Computed values

[revPBE] tetragonal sodium thioantimonate in P-421c, #114 (remark: the highest of several in any direction): LO phonon at Γ = 378 cm⁻¹
[r²SCAN] PbO in P4/nmm: cohesive energy = 4.08 eV per atom [experimental value: cohesive energy = 3.4214 eV per atom (red, 0 K)]
[PET-OMATPES (a learned potential that was trained on r2SCAN), at its own relaxed structure and not DFT's] cubic rubidium sulfide: volume = 39.3 Å³ per atom [experimental value: volume = 37.31 Å³/atom (diffraction)]
[r²SCAN] pyrite-type manganese disulfide: isotropic shear modulus = 39.3 GPa, isotropic Young's modulus = 98.4 GPa, isotropic Poisson's ratio = 0.253, elastic constant C12 = 38.6 GPa, elastic constant C13 = 38.6 GPa, elastic constant C44 = 37.7 GPa